Calculated properties

HSE gives InGa3Sb3As (P63mc) a theoretical band gap of 0.26 eV.
r²SCAN predicts that the (001) surface of Co3RuPd2 (P21/m) (remark: on (001), next to Pd) has a barrier to splitting gaseous H2O in r2SCAN of 1.17 eV, a barrier to splitting adsorbed H2O in r2SCAN of 1.49 eV, a transition-state energy for splitting H2O in r2SCAN of 1.17 eV and an energy of H2O's fragments side by side in r2SCAN of 0.70 eV.
r²SCAN gives neutral V_N in Lu3YN4 (P63/mmc) (N-rich growth conditions) a formation energy of 3.99 eV.
r²SCAN gives AlF3 (P-1) a formation energy of -3.81 eV per atom. Experiment gives AlF3 (R-3c) a formation enthalpy of -1505 kJ/mol, or -3.9 eV/atom (298 K).
r²SCAN gives Mg13TeS12 (C2/m) a net magnetic moment of 0.00 μB per atom.
r²SCAN gives the (001) facet of ThMnSi (P4/nmm) (remark: on (001), nearest to Th) an energy of CH4's fragments side by side in r2SCAN of -0.47 eV.
r²SCAN predicts that layered perovskite Na2La2Ti3O10 has a density of 4.94 g/cm³, an energy above competing phases of 6 meV/atom and a cohesive energy of 6.38 eV/atom.
RPA on RPBE's orbitals, for r²SCAN's lowest face gives Pd4Al3Ge (R3) a surface energy by the RPA of 1.57 J/m².
r²SCAN+rVV10 gives MgAl2Se4 (R-3m) (element: Se) an energy of a vacancy of Se in a face of 4.37 eV.
the study of doping limits (r²SCAN, against HSE06's band edges) predicts that CdIn3GeN5 (C2221) has a p-type doping limit above the valence-band top of 2.02 eV and a n-type doping limit below the conduction-band bottom of -1.92 eV.
r²SCAN predicts that CrB-type yttrium monosilicide has a formation energy of -0.90 eV per atom. Experimentally, it has a formation enthalpy of -0.698 eV/atom (298 K).
r²SCAN+U gives PbCu3O4 (Pm-3n) a density of 8.23 g/cm³, an energy above competing phases of 186 meV/atom and a states at Fermi level of 0.44 per eV per atom.
r²SCAN+rVV10 gives barium monoselenide (Pm-3m) a formation energy of -2.24 eV per atom. Experimentally, BaSe (Fm-3m) has a formation enthalpy of -89 kcal/mol (298.15 K).
r²SCAN+rVV10 gives Ca2ZnSn2O7 (Cmc21) a formation energy of -2.33 eV per atom.
r²SCAN+U+rVV10 gives the (001) facet of beta-vanadia (P21/m) an ionization potential of 8.07 eV.
r²SCAN+U predicts that Cu3Ge2Nb2O12 (Pn-3) has a largest atomic moment of 0.70 μB, a magnetisation of 0.00 T and a lead of parallel spins over the best other order of -1 meV per magnetic atom.
r²SCAN+rVV10 predicts that Sr5Te2S3 (P-3m1) has a net magnetic moment of 0.00 μB per atom.
r²SCANh predicts that Ru2Nb3O10 (P42/mnm) has a theoretical least direct gap of 0.98 eV, a density of 6.32 g/cm³ and an energy above competing phases of 4 meV/atom.
HSE gives Mg3HgB6O13 (Cm) a theoretical band gap of 4.17 eV.
the study of doping limits (r²SCAN, against HSE06's band edges) predicts that Mg2W3O8 (P63mc) has a p-type doping limit above the valence-band top of 0.18 eV, a n-type doping limit below the conduction-band bottom of 0.12 eV and a lower doping limit of 0.12 eV.
HSE predicts that λ-samarium orthoborate has a volume of 11.3 Å³ per atom. Experiment gives SmBO3 (P1) a volume of 11.80 Å³/atom (diffraction).
r²SCAN gives Cu24Ge7Se (Imm2) a net magnetic moment of 0.00 μB per atom.
r²SCAN gives TaV3Ru6 (P21/m) a net magnetic moment of 0.00 μB per atom.
GGA-PBEsol gives the (100) surface of Al5GeP4 (I-4m2) a surface energy of 0.93 J/m².